## InMo2Ti3 (No. 123)
r2SCAN meta-GGA results
density: 7.36 g/cm³
energy above competing phases: 36 meV/atom
cohesive energy: 4.82 eV/atom
states at Fermi level: 0.81 per eV per atom

## C2InNaO6 (No. 148)
HSE06 hybrid DFT results
static dielectric constant: 7.0

## BaNb2O4 (No. 57)
r2SCAN meta-GGA results
density-of-states mass of the electrons: 4.52 mₑ
electron mass in the lightest direction: 1.10 mₑ
electron mass in the heaviest direction: 2.38 mₑ
electrons' distance to the next band at their edge: 0.29 eV
density-of-states mass of the holes: 0.58 mₑ
hole mass in the lightest direction: 0.57 mₑ

## B8O6Ru (No. 147)
r2SCAN meta-GGA results
formation energy: -1.23 eV per atom

## Ga2Mn2O7 (No. 227)
r²SCAN+U results
volume: 9.5 Å³ per atom

## N3SSc4 (No. 12)
r2SCAN meta-GGA results
resistivity at 300 K: 19.0 μΩ cm

## Cd2MgSr2 (No. 12)
r2SCAN meta-GGA results
share of sunlight that a flat surface absorbs: 30 %
plasmonic quality −ε1/ε2 at 350 nm: 0.61
reflectance at 350 nm: 46 %
transmittance of daylight through a film 10 nm thick: 47 %
contrast of the reflectance between polarisations at 350 nm: 2 points
ratio of the second-greatest to the greatest of the three principal plasma energies: 0.99

## CuNaNiP2 (No. 119)
r2SCAN meta-GGA results
density: 4.87 g/cm³
energy above competing phases: 25 meV/atom
cohesive energy: 3.73 eV/atom
states at Fermi level: 0.39 per eV per atom

## MoNb2O3 (No. 123)
r²SCAN, from the Fermi surface results
mean plasma frequency: 4.53 eV

## Al2C2Th (No. 164)
vdW-DF-cx results
density: 7.59 g/cm³
states at Fermi level: 0.24 per eV per atom

## H4K2Mg (No. 139), gap: HSE06, wavelength: 589, thickness: 500
r²SCAN+rVV10 with independent particles and HSE06's gap, at long wavelengths results
long-wave refractive index by independent particles: 1.70
long-wave birefringence by independent particles: 0.001

## Li2AgGe (R-3m)
r²SCAN+rVV10 results
volume: 15.0 Å³ per atom
measured: volume 15.20 Å³/atom (150 K, diffraction)

## K3NbTe3Se (Pnma)
r²SCAN+rVV10 results
lowest optical vibration at Γ: 28 cm⁻¹
highest vibration at Γ, with the longitudinal shift: 330 cm⁻¹

## Ba7Hf6O21Ti (No. 148)
r2SCAN meta-GGA results
formation energy: -3.61 eV per atom

## CsRbLiBiO4 (Cmc21)
r2SCAN meta-GGA results
formation energy: -1.44 eV per atom

## BaCu2Si2Sr (No. 164)
r2SCAN meta-GGA results
formation energy: -0.34 eV per atom